DFT results

Q: What does WC give for MnAu₂Ga [Fm3̄m]?
A: The theoretical bandgap energy is 0.00 eV.

Task: estimate the B1WC result for wolframite-type NiWO₄ (-0.75% biaxial strain in the (010) plane) (remark: not the ground state).
Answer: theoretical bandgap energy 2.97 eV
Experiment gives unstrained NiWO4 (monoclinic wolframite, P2/c) a band gap of 3.0 eV (powder, 300 K, optical absorption).

Q: What does vdW-DF3-opt2 give for Ag5Sn [R32] (on the lattice of Pd5Sn)?
A: The theoretical bandgap energy is 0.00 eV.

Task: estimate the GW (G0W0 from r2SCAN) result for SiC [P4₂/mnm] (-3% uniaxial strain along [100]).
Answer: theoretical bandgap energy 3.07 eV
As measured, unstrained SiC (phase not stated) has a band gap of 3.1 eV (polytype with 50% hexagonality).

Q: What does r2SCAN meta-GGA give for ordered Ge₀.₅Si₀.₅C [R3m] (at 10 GPa)?
A: The theoretical bandgap energy is 0.47 eV.

Task: estimate the HSE06 hybrid DFT result for PbPo [F-43m].
Answer: theoretical bandgap energy 0.56 eV

Task: estimate the WC result for ZrSnO₄ [I4₁/amd].
Answer: theoretical bandgap energy 2.35 eV

Task: estimate the HSE06 hybrid DFT result for MgAu₂ZnSn [P3m1].
Answer: theoretical bandgap energy 0.00 eV